According to GW (G₀W₀@PBE), CuAu-ordered GaP0.5As0.5 has a calculated band gap of 1.6 eV. In the lab, GaP0.5As0.5 (alloy, F-43m) shows a band gap of 2.0 eV (300 K). According to GGA-PBEsol, K2MnS2 [Ibam] (+0.8% uniaxial strain along [100]) has a net magnetic moment of 1.0 μB per atom. According to GGA-PBEsol, CdPtSc2Zn2 [Amm2] (applied [100]–[010] shear of +3.6%) has a density of states within about 0.4 eV of the Fermi level of 0.743 states/eV per atom, an energy relative to the unstrained cell of 3.440 meV/atom and a shear stress of 1.834 GPa. At the rev-vdW-DF2 level, ordered Cs0.5K0.5GeBr3 [Pm] (uniaxially strained by -3% along [100], zero transverse strain) (remark: doubtful) shows a hole mass (harmonic mean over directions) of 2.138 m_e. According to GGA-PBEsol, ZnSnS2 [R-3m] (on the lattice of ZnGeS2) has a mean distance to the nearest neighbour of 2.539 Å and a mean distance from the Sn site to its 6 nearest neighbours of 2.725 Å. At the MS2 level, ordered Sn0.5Ge0.25Si0.25 [Pmm2] (remark: doubtful: it includes the strain energy of another functional's geometry) shows a formation energy of 0.1 eV per atom. According to MACE-MPA-0 (machine-learned potential), N2NbZr [P4/mmm] (under biaxial strain of +1.2% in the (001) plane) has a lowest optical phonon at the zone centre (negative if imaginary) of 51.02 cm⁻¹. At the PET-OMat-S (machine-learned potential) level, CdGa2S4 [Cccm] (remark: without LO-TO splitting) shows a highest zone-center phonon frequency of 391 cm⁻¹. As measured, CdGa2S4 (I-4) has a highest zone-centre phonon of 363 cm⁻¹ (single crystal, room-temperature Raman).